Computed values

wurtzite-stannite Cu2CdSiSe4 by DFT-HSE06 -> calculated band gap 1.57 eV
InSnTe (space group R-3m) by DFT-HSE06 -> calculated band gap 0.35 eV
Li3AsO4 (lithium arsenate) (space group Pmn2_1) by DFT-r2SCAN -> calculated band gap 5.24 eV
antifluorite lithium telluride by HSE06 with spin-orbit coupling -> calculated band gap 2.89 eV
Ag2BeGeS4 (space group I-4) by DFT-HSE06 -> calculated band gap 2.66 eV
Ca4HfO6 (space group R-3c) by DFT-HSE06 -> calculated band gap 5.41 eV
InSiS3 (space group P-31m) by DFT-HSE06 -> calculated band gap 2.10 eV
CuP2 (copper diphosphide) (space group P2_1/c) by HSE06+D3 -> calculated band gap 1.45 eV; vs measured: band gap 1.51 eV (optical absorption edge at room temperature)
Cd4BeTe5 (space group I-4) by DFT-HSE06 -> calculated band gap 1.92 eV
cubic antiperovskite La3AlN by r2SCAN+rVV10 -> calculated band gap 0.00 eV
Hf2GaC (space group P6_3/mmc) by r2SCAN+rVV10 -> calculated band gap 0.00 eV
m-Nb12O29 by r2SCANh -> calculated band gap 0.00 eV
Nd2O2Te (space group I4/mmm) by DFT-HSE06 (remark: 4f levels left out) -> calculated band gap 2.25 eV
Mg3MnTe4 (space group I-42m) by DFT-r2SCAN -> calculated band gap 2.52 eV
Li2B2S5 (space group Cmcm), start: r²SCAN by GW (G0W0@r2SCAN) -> calculated band gap 4.35 eV
Ag4CdGe2S7 (space group Cc) by DFT-HSE06 -> calculated band gap 1.89 eV
La2CoGaO6 (space group R-3) by r2SCANh -> calculated band gap 2.98 eV
Hg2ZnSe3 (space group Cc) by DFT-HSE06 -> calculated band gap 0.58 eV
CsInI2 (space group P2_1/c) by DFT-HSE06 -> calculated band gap 2.42 eV
ScTe2 (space group C2/m) by DFT-HSE06 (remark: without spin-orbit coupling) -> calculated band gap 0.09 eV
Sr3As4 (space group Fdd2) by DD-RSH-CAM with spin-orbit coupling -> calculated band gap 1.18 eV
MgCdTeSe (space group R3m) by DFT-HSE06 -> calculated band gap 1.80 eV
Zn4SeS3 (space group R3m) by DFT-HSE06 -> calculated band gap 2.72 eV
La3Co2Sn7 (space group Cmmm) by DFT-r2SCAN -> calculated band gap 0.00 eV